Computed values

PET-OMat-S (machine-learned potential) gives Ni3Pt4Ir2Fe3 (P2/m, monoclinic) a lowest optical phonon at the zone centre (negative if imaginary) of 74.88 cm⁻¹.

r2SCAN+rVV10 predicts that BTe (Fmm2, orthorhombic) (+2.25% shear, axes [010] and [100]) (remark: doubtful) has a hole mass (harmonic mean over directions) of 0.278 m_e.

DFT-r2SCAN predicts that In2Pt12ZrHf (I4/mmm, tetragonal) has a volume of 16.2 Å³/atom.

DFT-r2SCAN gives LiNaGeTeO6 (R3, rhombohedral) (at the lattice parameters of NaLiTiTeO6) an electron effective mass of 0.47 m_e.

r2SCAN+D3(BJ) predicts that Mo3WS6Se2 (Imm2, orthorhombic) (pressurized to 0.5 GPa) has a longest distance from Se to its first shell of neighbours of 2.522 Å and a change in volume of -1.071 %.

DFT-PBEsol predicts that PdLi2S2 (Cmc21, orthorhombic) has an electron effective mass of 0.63 m_e.

DFT-PBEsol gives chalcopyrite AlAgSe2 a hole mass (harmonic mean over directions) of 0.331 m_e, a shear modulus (Hill average) of 18.29 GPa, a Young's modulus (Hill average) of 49.97 GPa, an elastic constant C11 of 80.57 GPa and an elastic constant C12 of 54.72 GPa.

DFT-PBEsol gives rock-salt GaN (Fm-3m, cubic) ((110)-plane biaxial strain: +1.5%) a volume of 9.6 Å³/atom. Experiment gives unstrained GaN (P63mc) a volume of 11.52 Å³/atom (diffraction).